Simulation summary

Q: What does DFT (PBEsol) give for TiTaSi2 in P-6m2, No. 187 (ε = +2.4% along [001], all other strain components zero)?
A: The frequency of the lowest Γ-point optical mode (negative values denote imaginary frequencies) is 132.8 cm^-1.

Q: What does CHGNet 0.3.0 (machine-learned potential) give for MgCr2O4 in Fd-3m (remark: not the ground state)?
A: The V/N is 10.9 Å³/atom.
Experiment gives it a volume of 10.33 Å³/atom (diffraction).

Q: What does DFT (r2SCAN) give for ordered Zr0.5Ti0.5Si2 in Amm2, No. 38 (ε_biax = +1.2% in the (001) plane)?
A: The electronic DOS in a window of about ±0.2 eV centered on the Fermi energy is 0.221 states/eV per atom.

Q: What does DFT (PBEsol) give for ordered W0.75Mo0.25O3 in P4/mmm, No. 123?
A: The bulk modulus K is 241 GPa.

Q: What does r2SCAN+SOC give for NbMoAl6 in P4/mmm (at 16 GPa)?
A: The V/N is 14.0 Å³/atom.

Q: What does rVV10 give for Ge5C7 in P3m1, No. 156 (2 GPa)?
A: The length of lattice vector a is 2.965 Å, the cell length c is 18.46 Å, the ρ_calc is 5.285 g/cm³, the nearest-neighbor distance averaged over all atoms is 1.819 Å, the minimum first-shell coordination distance d_min of Ge is 1.908 Å and the distance from Ge to its farthest first-shell neighbor is 2.565 Å.

Q: What does PET-OMat-S (machine-learned potential) give for FeMnPtNi in Pmmm, No. 47 (remark: not the ground state)?
A: The frequency of the lowest Γ-point optical mode (negative values denote imaginary frequencies) is 129.9 cm^-1.

Q: What does DFT (PBE) give for In2GaPSb2 in C2/m, No. 12?
A: The V/N is 27.0 Å³/atom.

Task: estimate the GFN1-xTB (tight binding) result for In2PAs in P-4m2.
Answer: energy relative to the R-3m phase 210.5 meV/atom

Q: What does DFT (PBEsol) give for Pd3AuCu4 in Pmm2, No. 25 (-3% axial strain in the [001] direction) (remark: doubtful)?
A: The strain averaged over the two transverse directions is 1.071 %.

Q: What does GLLB-SC give for K2S in P6_3/mmc, No. 194?
A: The theoretical E_g^dir is 5.515 eV.

Task: estimate the DFT (PBE) result for CoAg in P-6m2, No. 187 (-3.6% axial strain in the [1-100] direction).
Answer: theoretical energy band gap 0.00 eV

Q: What does DFT (PBEsol) give for AlBN2 in R3m, No. 160 (+0.5% axial strain in the [0001] direction)?
A: The elastic strain energy is 0.380 meV/atom and the uniaxial normal stress (compression negative) is 3.178 GPa.

Task: estimate the PBE+rVV10L result for TiGaSb in Fdd2, No. 43 (ε_biax = +2.4% in the (010) plane).
Answer: electronic DOS in a window of about ±0.2 eV centered on the Fermi energy 0.380 states/eV per atom

Task: estimate the LAK result for LiLaP2O7 in I-4m2, No. 119.
Answer: theoretical E_g^dir 1.264 eV

Q: What does EAM (force field) give for Ti3Mo2Cu5 in P3m1 (remark: without LO-TO splitting)?
A: The highest Γ-point phonon frequency is 271 cm^-1.

Task: estimate the DFT (PBEsol) result for Cu2CoSiS4 in I-42m (at 10 GPa).
Answer: length of lattice vector a 4.962 Å, cell length c 10.05 Å, ρ_calc 4.592 g/cm³, nearest-neighbor distance averaged over all atoms 2.141 Å, minimum first-shell coordination distance d_min of Cu 2.181 Å and distance from Cu to its farthest first-shell neighbor 2.181 Å
When Cu2CoSiS4 (I-42m) at ambient pressure is measured, a = 5.269, c = 10.336 Å (295 K, powder XRD). When Cu2CoSiS4 (tetragonal, I-42m) at ambient pressure is measured, the density is 3.9764 g/cm³ (calculated from X-ray cell).

Task: estimate the DFT (PBE) result for LaRhGe3 in I4mm, No. 107.
Answer: electronic DOS in a window of about ±0.2 eV centered on the Fermi energy 0.341 states/eV per atom

Task: estimate the PBE0@PBE result for a 2D slab of AlN.
Answer: theoretical energy band gap 4.78 eV

Q: What does DFT (r2SCAN) give for zinc blende FeN in F-43m, No. 216 (biaxially strained by +1.5% in the (001) plane, cell otherwise fixed)?
A: The theoretical energy band gap is 0.00 eV.

Task: estimate the SCAN result for InGaSe2 in P4/mmm (+1.5% biaxial strain in the (001) plane) (remark: doubtful).
Answer: elastic strain energy 3.940 meV/atom

Q: What does DFT (PBEsol) give for half-Heusler HfNiSi (+2.25% axial strain in the [001] direction)?
A: The ρ_calc is 9.245 g/cm³, the nearest-neighbor distance averaged over all atoms is 2.492 Å, the minimum first-shell coordination distance d_min of Hf is 2.492 Å, the distance from Hf to its farthest first-shell neighbor is 2.492 Å and the strain averaged over the two transverse directions is -0.575 %.

Task: estimate the DFT (PBEsol) result for ZnB4Sn in Pmmm (at 8 GPa).
Answer: electronic DOS in a window of about ±0.2 eV centered on the Fermi energy 0.177 states/eV per atom

Q: What does PET-OMat-S (machine-learned potential) give for Ti3NbCo12 in Cmmm, No. 65?
A: The frequency of the lowest Γ-point optical mode (negative values denote imaginary frequencies) is 133.2 cm^-1.